Crystal & Space group & System & Method & Remark & Result & measured \\
\hline
Ti₆SnTe₂ & P-62m, hexagonal & - & PET-OMat-S (machine-learned potential) & - & arithmetic mean of the Voigt and Reuss shear moduli 32.74 GPa; aggregate Young's modulus Y (VRH) 89.32 GPa; stiffness matrix element C11 155.7 GPa; stiffness matrix element C12 103.2 GPa; stiffness matrix element C13 84.15 GPa; stiffness matrix element C33 138.5 GPa & - \\
BaAg₂As₄ & Fddd, orthorhombic & - & DFT (PBEsol) & - & formation energy -0.25 eV per atom & - \\
H₂Cl₃ & Fdd2, orthorhombic & - & rVV10 & - & ρ_calc 1.924 g/cm³; lattice parameter b 22.95 Å; c 13.86 Å & - \\
GdCuOSe & P4/nmm, tetragonal & - & HSEsol & - & highest spin magnetic moment among all atomic sites 6.924 μ_B & - \\
Mg₃Rh₂CuIn₃ & P-62m, hexagonal & - & PET-OMat-S (machine-learned potential) & - & arithmetic mean of the Voigt and Reuss shear moduli 35.31 GPa; aggregate Young's modulus Y (VRH) 92.92 GPa; stiffness matrix element C11 143.9 GPa; stiffness matrix element C12 67.35 GPa; stiffness matrix element C13 65.89 GPa; stiffness matrix element C33 91.77 GPa & - \\
Al₅As₃Sb₂ & R3m, rhombohedral & - & DFT (PBEsol) & without LO-TO splitting & highest Γ-point phonon frequency 371 cm-1 & - \\
MgLaScCd & F-43m, cubic & - & HSE06 hybrid DFT & - & V/N 26.9 Å³ per atom & - \\
anatase-type ZrO₂ & - & biaxially strained by -1.2% in the (110) plane & MS-B86bl & - & V/N 14.4 Å³ per atom & unstrained ZrO2 (P21/c): volume 11.74 Å³/atom (diffraction) \\